First-principles data

Calculations on Hf2PtNiGe2 in P-4m2 with PET-OMat-S (machine-learned potential) yield a bulk modulus B of 144 GPa.
Calculations on HgMg6O7 in I4/mmm, tetragonal with DFT-PBEsol yield a density of states N(E) averaged over approximately EF ± 0.4 eV of 0.029 states/eV per atom, a G_VRH of 75.64 GPa, an E_VRH of 192.9 GPa, an elastic constant C11 of 296.4 GPa, an elastic constant C12 of 84.64 GPa and an elastic constant C13 of 90.25 GPa.
Calculations on Cu3N in Pm-3m with PET-OMat-S (machine-learned potential) yield a lowest optical phonon frequency at Γ (imaginary shown as negative) of 93.70 cm⁻¹.
With DFT-HSE06, we obtain for YCuOSe in P4/nmm (at 5 GPa) a lattice parameter along the a axis of 3.827 Å, a lattice constant c of 8.542 Å, a theoretical density of 6.568 g/cc and a mean distance to the closest neighbouring atom of 2.346 Å. Measurements on YCuOSe (tetragonal layered LaCuOS-type, P4/nmm) at ambient pressure find a = 3.879, c = 8.731 Å (powder XRD).
Calculations on MnCaTe2O8 in C2/m, monoclinic with DFT-PBEsol yield a volume of 14.0 Å³ per atom.
Calculations on Mn2LaSbAs in Cmcm, orthorhombic with HISS yield a density of states N(E) averaged over approximately EF ± 0.2 eV of 0.239 states/eV per atom, a spin polarization P close to the Fermi level of -59.75 % and a maximum local spin moment of 4.506 Bohr magnetons.
Calculations on A15 Cr3Ge (under biaxial strain of -1.5% in the (111) plane) with DFT-PBEsol yield a volume of 11.4 Å³ per atom.
With HSE03, we obtain for Ga3As2Sb in Cmc21 a calculated smallest direct gap of 0.682 eV.
With N12, we obtain for ZnPd3Li2 in P4/mmm, tetragonal a calculated Eg of 0.00 eV.
With PET-OMat-S+D3(BJ) (machine-learned potential), we obtain for NbTe2Br2 in P-1, triclinic (under biaxial strain of +3% in the (001) plane) a volume of 29.3 Å³ per atom.
Calculations on Pt2ZrS2Se4 in P3m1, trigonal with vdW-DF2 yield a formation enthalpy of -0.77 eV/atom.
With DFT-r2SCAN, we obtain for HgMgSe2 in I-42d, tetragonal a formation enthalpy of -0.85 eV/atom.